{"formula": "monoclinic Sn2OF5", "sg": "C2/m", "xc": "DFT (r2SCAN)", "remark": "without LO-TO splitting", "highest-frequency Γ mode without LO–TO splitting [cm-1]": 735}
{"formula": "chalcopyrite CdSnP2", "sg": "I-42d", "xc": "r2SCAN+rVV10", "remark": "without LO-TO splitting", "highest-frequency Γ mode without LO–TO splitting [cm-1]": 350}
{"formula": "orthorhombic Al2Se2S", "sg": "Imm2", "xc": "r2SCAN+rVV10", "remark": "without LO-TO splitting", "highest-frequency Γ mode without LO–TO splitting [cm-1]": 492}
{"formula": "rhombohedral PrTlTe2", "sg": "R-3m", "xc": "r2SCAN+rVV10", "remark": "without LO-TO splitting", "highest-frequency Γ mode without LO–TO splitting [cm-1]": 142}
{"formula": "monoclinic Cu(C4H4N2)(SCN)", "sg": "P21", "xc": "r2SCAN+rVV10", "remark": "without LO-TO splitting", "highest-frequency Γ mode without LO–TO splitting [cm-1]": 3210}
{"formula": "orthorhombic Mn2O5P", "sg": "Pnma", "xc": "r2SCAN+U", "remark": "without LO-TO splitting", "highest-frequency Γ mode without LO–TO splitting [cm-1]": 1164}
{"formula": "tetragonal double perovskite Sr2CdWO6", "sg": "I4/m", "measured": "Sr2CdWO6 (P21/c): highest zone-centre phonon 824 cm⁻¹ (powder, Raman)", "xc": "DFT (r2SCAN)", "remark": "has imaginary modes; without LO-TO splitting", "highest-frequency Γ mode without LO–TO splitting [cm-1]": 838}
{"formula": "cubic Ag3Ge5P6", "sg": "I-43m", "xc": "DFT (r2SCAN)", "remark": "without LO-TO splitting", "highest-frequency Γ mode without LO–TO splitting [cm-1]": 387}
{"formula": "rhombohedral Cr2ZnBaO8", "sg": "R-3", "xc": "DFT (r2SCAN)", "remark": "without LO-TO splitting", "highest-frequency Γ mode without LO–TO splitting [cm-1]": 953}
{"formula": "rhombohedral AlFeBi2O6", "sg": "R3", "xc": "r2SCAN+U", "remark": "without LO-TO splitting", "highest-frequency Γ mode without LO–TO splitting [cm-1]": 707}
{"formula": "monoclinic TiCrF6", "sg": "C2/m", "xc": "r2SCAN+U", "remark": "has imaginary modes; without LO-TO splitting", "highest-frequency Γ mode without LO–TO splitting [cm-1]": 614}
{"formula": "rhombohedral Ni3TeO6", "sg": "R3", "measured": "highest zone-centre phonon 693 cm⁻¹ (single crystal, 4 K, polarized Raman)", "xc": "r2SCAN+U", "remark": "without LO-TO splitting", "highest-frequency Γ mode without LO–TO splitting [cm-1]": 678}
{"formula": "monoclinic TiAs2O7", "sg": "P21/c", "xc": "DFT (r2SCAN)", "remark": "without LO-TO splitting", "highest-frequency Γ mode without LO–TO splitting [cm-1]": 1000}
{"formula": "orthorhombic Mn2B", "sg": "Fddd", "xc": "DFT (r2SCAN)", "remark": "without LO-TO splitting", "highest-frequency Γ mode without LO–TO splitting [cm-1]": 634}
{"formula": "monoclinic Cs4PaO11C3", "sg": "C2/c", "xc": "DFT (r2SCAN)", "remark": "without LO-TO splitting", "highest-frequency Γ mode without LO–TO splitting [cm-1]": 1515}
{"formula": "InGaSb2", "sg": "I-42d", "xc": "r2SCAN+rVV10", "remark": "without LO-TO splitting", "highest-frequency Γ mode without LO–TO splitting [cm-1]": 217}
{"formula": "Ba4TeSeS2", "sg": "P2/m", "xc": "r2SCAN+rVV10", "remark": "without LO-TO splitting", "highest-frequency Γ mode without LO–TO splitting [cm-1]": 195}
{"formula": "tetragonal Ca2SrBN3", "sg": "P4/mmm", "xc": "DFT (r2SCAN)", "remark": "without LO-TO splitting", "highest-frequency Γ mode without LO–TO splitting [cm-1]": 1706}
{"formula": "cubic BaGe2S5", "sg": "Fd-3m", "xc": "r2SCAN+rVV10", "remark": "has imaginary modes; without LO-TO splitting", "highest-frequency Γ mode without LO–TO splitting [cm-1]": 467}
{"formula": "C6H10EuN3O11P2", "sg": "C2/c", "xc": "r2SCAN+rVV10", "remark": "without LO-TO splitting", "highest-frequency Γ mode without LO–TO splitting [cm-1]": 3394}
{"formula": "monoclinic MoGdBa2O6", "sg": "C2/m", "xc": "r2SCAN+U", "remark": "without LO-TO splitting", "highest-frequency Γ mode without LO–TO splitting [cm-1]": 788}
{"formula": "Li2TaNbO6", "sg": "R3", "xc": "DFT (r2SCAN)", "remark": "without LO-TO splitting", "highest-frequency Γ mode without LO–TO splitting [cm-1]": 902}
{"formula": "triclinic Er2Se3O9", "sg": "P-1", "xc": "DFT (r2SCAN)", "remark": "without LO-TO splitting", "highest-frequency Γ mode without LO–TO splitting [cm-1]": 903}
{"formula": "rhombohedral InAgSe2", "sg": "R-3m", "measured": "InAgSe2 (I-42d): highest zone-centre phonon 219 cm⁻¹ (single crystal, polarised far-infrared reflectivity at room temperature)", "xc": "DFT (r2SCAN)", "remark": "without LO-TO splitting", "highest-frequency Γ mode without LO–TO splitting [cm-1]": 175}